Calculated properties

1. HfPtSn (space group F-43m): revPBE E$_{form}$ -0.94 eV/atom
2. rock-salt sodium bromide: rVV10 compression modulus 24 GPa [expt.: bulk modulus 19.9 GPa (rocksalt, 293 K)]
3. hexagonal cadmium(II) sulfide: LAK (remark: without LO-TO splitting) highest optical phonon frequency at Γ 294 cm-1 [expt.: CdS (F-43m): highest zone-centre phonon 246 cm⁻¹ (film, 4.1 nm, 100 K, in situ resonant Raman)]
4. full-Heusler Co$_2$TiGa: r²SCAN cohesive energy per atom 4.73 eV/atom
5. Cs$_2$Cd$_3$Te$_4$ (space group Ibam, No. 72): r2SCANh theoretical band gap E$_g$ 2.66 eV [expt.: band gap 2.45 eV (direct)]
6. gamma-TiAl (space group P4/mmm): DFT-LDA elastic modulus C$_{33}$ 181 GPa, elastic modulus C$_{44}$ 126 GPa, elastic modulus C$_{66}$ 37.7 GPa
7. MgCu2-type ZrV$_2$: BLYP sound velocity, longitudinal 4.77 km/s, transverse acoustic velocity 1.13 km/s, Debye temperature (Θ$_D$) 148 K [expt.: Debye temperature 219 K (Laves phase, calorimetric)]
8. Li$_2$In$_2$SiS$_6$ (space group Cc, No. 9), on the r2SCAN structure: QSGW theoretical lowest direct bandgap 4.48 eV [expt.: band gap 3.61 eV]
9. rock-salt RbCl (space group Fm-3m): HSE elastic modulus C$_{33}$ 34.2 GPa, elastic modulus C$_{44}$ 5.4 GPa, elastic modulus C$_{66}$ 5.4 GPa [expt.: C44 4.65 GPa (NaCl structure, single crystal, 298 K, adiabatic, ultrasonic)]
10. tetragonal Ru<sub>2</sub>USi<sub>2</sub> (space group I4/mmm): DFT-LDA atomic volume 15.6 Å³ per atom [expt.: volume 17.16 Å³/atom (diffraction)]
11. Cs$_2$W$_3$O$_9$(TeO$_3$) (space group P6$_3$, No. 173): optB88-vdW compression modulus 59 GPa
12. CsYTe$_3$O$_8$ (space group R$\bar{3}$, No. 148): GGA-PBEsol E$_{form}$ -1.74 eV/atom
13. trippkeite (copper(II) metaarsenite): revPBE (remark: it relaxed far from the starting structure) atomic volume 23.9 Å³ per atom [expt.: volume 14.65 Å³/atom (diffraction)]
14. perovskite potassium trifluorozincate (space group Pm$\bar{3}$m, No. 221): r²SCAN cohesive energy per atom 3.81 eV/atom
15. RuO2 (space group Pa-3): RPBE elastic modulus C$_{33}$ 434 GPa, elastic modulus C$_{44}$ 151 GPa, elastic modulus C$_{66}$ 151 GPa [expt.: C44 144 GPa (cubic Pa-3, Brillouin scattering)]
16. Ce8Sb2S15 (space group I41cd): GGA-PBEsol magnetic moment 0.32 μB/atom